We ran HSE06 on BaTl2Se2O8 [R-3m, #166] and found that its theoretical direct band gap is 5.683 eV.

We ran PBEsol on BaSb [Fm-3m, #225] and found that its DOS within ~0.2 eV of E_F is 1.471 states/eV per atom, its mean Fermi velocity ⟨v_F⟩ is 3.900 10⁵ m/s and its energy difference ΔE with respect to the P-62m phase is 309.1 meV atom⁻¹.

When CaB2S4 [I4/m, #87] is calculated with PET-MAD-S 1.6 (machine-learned potential) (remark: without LO-TO splitting), the ω_max(Γ) is 811 cm⁻¹.

We ran MS-B86bl on HfTaW2Ge2 [P4mm, #99] and found that its DOS within ~0.2 eV of E_F is 0.674 states/eV per atom.

We ran r²SCAN on Hg2Be5S7 [I-4m2, #119] and found that its conduction-band effective mass is 0.39 m_e.

When Hf2ZrGeSe8 [Cmmm] is calculated with SevenNet-l3i5 (machine-learned potential), the atomic volume is 27 Å³ per atom.

When SrFe7O12 [Im-3, #204] is calculated with MACE-MPA-0 (machine-learned potential), the longitudinal acoustic velocity (polycrystalline average) is 6.740 km s⁻¹, the transverse elastic wave velocity in the polycrystal is 3.359 km s⁻¹ and the Debye temperature from elastic constants is 506.3 K.

We ran HSE06 on Cr2Co3Ir3 [Fmmm] (remark: doubtful: the cell isn't fully relaxed) and found that its DOS within ~0.2 eV of E_F is 0.531 states/eV per atom, its spin polarisation of the electronic states near the Fermi level is 16.90 % and its largest atomic spin magnetic moment is 3.144 Bohr magnetons.

When ordered LaP0.8Sb0.2 [C2/m, #12] is calculated with MS1 (remark: doubtful: it includes the strain energy of another functional's geometry), the E_f is -1.6 eV per atom.

When CBr2Se4 [Pna2_1, #33] is calculated with DD-RSH-CAM, the theoretical electronic band gap is 2.6 eV.

When Pu4CeCo3 [I4/mcm, #140] is calculated with r²SCAN (remark: doubtful), the atomic volume is 21 Å³ per atom. When Pu4CeCo3 (I4/mcm) is measured, the volume is 19.37 Å³/atom (diffraction).

When AuSbTe2 [Amm2, #38] is calculated with WC, the DOS within ~0.2 eV of E_F is 0.416 states/eV per atom and the mean Fermi velocity ⟨v_F⟩ is 8.541 10⁵ m/s.